Formula, Space group, Functional, V/N [Å³ per atom], experiment
fcc Pr, -, r2SCAN meta-GGA, 36.6, volume = 34.37 Å³/atom (diffraction)
Au2CdGd2, P4/mbm, r2SCAN meta-GGA, 24.0, -
LiCuFe4O8, R3m, r2SCAN meta-GGA, 10.3, -
Li2O3Os, C2/m, r2SCAN meta-GGA, 8.9, -
rhombohedral BiFeO3, -, r2SCAN+U, 12.5, "volume = 12.46 Å³/atom (298 K, diffraction)"
pyrargyrite Ag3SbS3, R3c, HSE06+D3, 21.0, volume = 21.94 Å³/atom (diffraction)
Ge4Pd4Y3, Immm, r2SCAN meta-GGA, 18.6, -
Tl2NiVCl6, Fm-3m, r2SCAN+rVV10, 23.0, -
Li5O9V4, P1, r2SCAN+U, 8.6, -
NaLa2CoO6, P21/c, DFT (PBE), 12.8, -
Br4CsTl3, R-3m, r2SCAN+rVV10, 32.9, -
MgPb5, C2/m, r2SCAN meta-GGA, 29.8, -